First-principles data

[HSE] La6TaO12 (R-3), neutral H interstitial, 38-atom cell: density of states within about 0.4 eV of the Fermi level = 0.604 states/eV per atom
[RS-DDH] monoclinic wolframite ScNbO4, substitutional tantalum impurity at the niobium site (Ta_Nb), 1/4 substitution: computed widest gap near the Fermi level = 5.556 eV, computed gap between filled and empty levels = 5.556 eV; vs measured: undoped ScNbO4 (monoclinic wolframite-type, P2/c): band gap = 4.8 eV (powder, UV-vis diffuse reflectance)
[rVV10] Rb2TcBr2I4 (#12) (remark: doubtful: it includes the strain energy of another functional's geometry): formation energy = -1.11 eV per atom
[r2SCAN+SOC] Ca2In3 (#43): density of states within about 0.4 eV of the Fermi level = 0.430 states/eV per atom
[MACE-MPA-0 (machine-learned potential)] Ti6NbMoCo4 (I4/mmm): formation energy = -0.26 eV per atom
[r2SCAN+D3(BJ)-ATM] TiMo3S5Se3 (#8), neutral selenium-on-sulfur antisite defect (Se_S) (site 2 of 5), simulation box of 24 atoms: density of states within about 0.4 eV of the Fermi level = 0.276 states/eV per atom
[PET-OMat-S (machine-learned potential)] La2PtAl6Si4 (#166): lowest optical phonon at the zone centre (negative if imaginary) = 51.98 cm⁻¹
[r²SCAN] In3Al2BAs6 (#8): volume = 23.9 Å³ per atom
[LDA] Sc6As2Te3Se (C2/m): density of states within about 0.4 eV of the Fermi level = 0.527 states/eV per atom
[r²SCAN] Ba4TiRu3O12 (#166): density of states within about 0.4 eV of the Fermi level = 0.295 states/eV per atom, spin polarisation near the Fermi level = -51.56 %, largest spin moment on one atom = 0.999 μB
[GGA-PBEsol] scheelite-type SrMoO4 (#88), substitutional gadolinium impurity at the strontium site (Gd_Sr), 1/4 substitution: substitution energy = 0.10 eV
[r²SCAN] CsLiHgTe2 (#119), substitutional manganese impurity at the lithium site (Mn_Li), 1/5 substitution: substitution energy = 1.77 eV